Computed values

r2SCAN+rVV10 run on CsICl6 (R-3m, no. 166), neutral iodine vacancy, 32 atoms/cell (remark: doubtful: the cell's symmetry or starting geometry may have kept it from a lower structure) finished: calculated widest gap near the Fermi level = 0.920 eV, calculated gap between filled and empty levels = 0.000 eV
hybrid DFT (HSE06) run on HgZnSe2 (P-4m2, no. 115) finished: calculated widest gap near the Fermi level = 0.870 eV, calculated gap between filled and empty levels = 0.870 eV
WC run on Ba2Ag5BiS6 (C2/m, no. 12), arsenic on the sulfur site (next to 3 Ag, 2 Ba and 1 Bi), x_As = 16.7% finished: calculated widest gap near the Fermi level = 0.626 eV, calculated gap between filled and empty levels = 0.000 eV
vdW-DF3-opt2 run on α-SrCN2 (Pnma, no. 62), arsenic on the nitrogen site (site 1 of 2), 1 in every 16 substituted finished: calculated widest gap near the Fermi level = 2.772 eV, calculated gap between filled and empty levels = 2.772 eV
hybrid DFT (HSE06) run on LiCrBr4, two-dimensional (2D) nanosheet finished: calculated widest gap near the Fermi level = 2.084 eV, calculated gap between filled and empty levels = 2.084 eV, largest spin moment on one atom = 2.962 μB
rVV10 run on Pb4S3Te (Pm, no. 6), bismuth on the lead site (site 1 of 4), 1 in every 16 substituted finished: calculated widest gap near the Fermi level = 0.203 eV, calculated gap between filled and empty levels = 0.000 eV
hybrid DFT (HSE06) run on Cu3VS2Te2 (Cmm2, no. 35), neutral vanadium on the tellurium site, 32 atoms/cell finished: calculated widest gap near the Fermi level = 0.843 eV, calculated gap between filled and empty levels = 0.843 eV, net spin moment of the cell = 5 μB, largest spin moment on one atom = 3.179 μB
r2SCANh run on Ca2SnO4 (Pbam, no. 55), zirconium on the tin site, 1 in every 4 substituted finished: calculated widest gap near the Fermi level = 4.428 eV, calculated gap between filled and empty levels = 4.428 eV; vs lab value: undoped Ca2SnO4 (Pbam): band gap 5.05 eV
OFR2 run on GeSi5 (Pm, no. 6), arsenic on the germanium site, 1 in every 8 substituted finished: calculated widest gap near the Fermi level = 0.469 eV, calculated gap between filled and empty levels = 0.000 eV
DFT (PBEsol) run on Pb7Se4Te3 (Cm) finished: calculated widest gap near the Fermi level = 0.362 eV, calculated gap between filled and empty levels = 0.362 eV
hybrid DFT (HSE06) run on CuBC4N4 (P-43m), Ru substituting for Cu, 1 in 4 finished: calculated widest gap near the Fermi level = 2.983 eV, calculated gap between filled and empty levels = 2.983 eV, net spin moment of the cell = 3 μB, largest spin moment on one atom = 1.969 μB
HSE06+D3(BJ) run on In5Ga3Te2Se6 (P1), Pb substituting for In (site 1 of 5), 1 in 10 finished: calculated widest gap near the Fermi level = 0.420 eV, calculated gap between filled and empty levels = 0.000 eV
r2SCANh run on Cu2NiSnO4 (P2/m, no. 10) finished: calculated widest gap near the Fermi level = 1.672 eV, calculated gap between filled and empty levels = 1.672 eV, largest spin moment on one atom = 1.718 μB
SOGGA11-X run on Sr3Sn2O7 (Cmcm, no. 63), manganese on the tin site, 1 in every 8 substituted finished: calculated widest gap near the Fermi level = 5.508 eV, calculated gap between filled and empty levels = 5.508 eV, net spin moment of the cell = 3 μB, largest spin moment on one atom = 3.078 μB
HSE06+D3(BJ) run on H3OBr (R3m, no. 160) finished: calculated widest gap near the Fermi level = 5.682 eV, calculated gap between filled and empty levels = 5.682 eV
SCAN+rVV10 run on MnCr2TiSe6 (R3, no. 146), zinc on the chromium site (site 1 of 2), 1 in every 6 substituted finished: calculated widest gap near the Fermi level = 0.347 eV, calculated gap between filled and empty levels = 0.000 eV
r2SCAN+rVV10 run on Sr2PtH4 (I4/mmm, no. 139), neutral hydrogen vacancy (1-fold site), 35 atoms/cell finished: calculated widest gap near the Fermi level = 0.922 eV, calculated gap between filled and empty levels = 0.922 eV
hybrid DFT (HSE06) run on Rb3NiF7 (P4/mbm, no. 127) finished: calculated widest gap near the Fermi level = 2.864 eV, calculated gap between filled and empty levels = 2.864 eV
DD-PBE0 run on In3Al2P5 (C2), Ga substituting for In (site 1 of 2), 16.7% Ga finished: calculated widest gap near the Fermi level = 2.214 eV, calculated gap between filled and empty levels = 2.214 eV; vs lab value: In3Al2P5 (alloy, P63mc): band gap 2.23 eV (nanostructure, 300 K, photoluminescence)
EV93 run on Ca2NiN2 (I4/mmm, no. 139) finished: calculated widest gap near the Fermi level = 0.497 eV, calculated gap between filled and empty levels = 0.497 eV
DFT (PBEsol) run on Ag3PSe4 (Pmn21, no. 31), magnesium on the silver site (site 2 of 2), 1 in every 12 substituted finished: calculated widest gap near the Fermi level = 0.250 eV, calculated gap between filled and empty levels = 0.000 eV
DD-r2SCANH run on Sc2GaAl5N8 (Cm, no. 8) finished: calculated widest gap near the Fermi level = 5.479 eV, calculated gap between filled and empty levels = 5.479 eV
evGW0@r2SCAN run on NbBr2I2 (Immm, no. 71), sulfur on the bromine site, 1 in every 12 substituted finished: calculated widest gap near the Fermi level = 1.595 eV, calculated gap between filled and empty levels = 1.595 eV
hybrid DFT (HSE06) run on Pb5S3SeTe (Imm2, no. 44) finished: calculated widest gap near the Fermi level = 0.668 eV, calculated gap between filled and empty levels = 0.668 eV
B3LYP run on cubic AlSb finished: calculated widest gap near the Fermi level = 2.425 eV, calculated gap between filled and empty levels = 2.425 eV; vs lab value: band gap 1.58 eV (sphalerite, 300 K, indirect)
evGW@r2SCAN run on kesterite Cu2ZnGeS4, lead on the zinc site, 1 in every 5 substituted (remark: doubtful: the step to a band edge, which was taken from another method's bands, may not hold here) finished: calculated widest gap near the Fermi level = 1.538 eV, calculated gap between filled and empty levels = 1.538 eV; vs lab value: undoped Cu2ZnGeS4 (kesterite, I-4): optical gap 1.85 eV (powder, 298 K, direct-transition Tauc plot, synthesized with 5% sulfur excess, diffuse reflectance)
TASK run on ScAl5N6 (P3m1, no. 156) finished: calculated widest gap near the Fermi level = 4.090 eV, calculated gap between filled and empty levels = 4.090 eV
hybrid DFT (HSE06) run on KCdFCl2 (P21/m, no. 11) finished: calculated widest gap near the Fermi level = 5.359 eV, calculated gap between filled and empty levels = 5.359 eV
rSCAN run on Li2Ti6O13 (C2/m, no. 12), nitrogen on the oxygen site (site 2 of 7), x_N = 7.69% finished: calculated widest gap near the Fermi level = 1.764 eV, calculated gap between filled and empty levels = 0.491 eV; vs lab value: undoped Li2Ti6O13 (C2/m): band gap 3.52 eV (powder)
evGW0@r2SCAN run on RhSi3As2 (P1), Ir substituting for Rh (site 1 of 2), 1 in 6 finished: calculated widest gap near the Fermi level = 1.032 eV, calculated gap between filled and empty levels = 1.032 eV
DFT (PBEsol) run on Cd2SnSe4 (I-4, no. 82), vanadium on the tin site, 1 in every 5 substituted finished: calculated widest gap near the Fermi level = 0.833 eV, calculated gap between filled and empty levels = 0.021 eV
r2SCAN+rVV10 run on WMo3Se2Te6 (Cm, no. 8), neutral selenium on the tellurium site (site 1 of 6), 24 atoms/cell finished: calculated widest gap near the Fermi level = 0.603 eV, calculated gap between filled and empty levels = 0.603 eV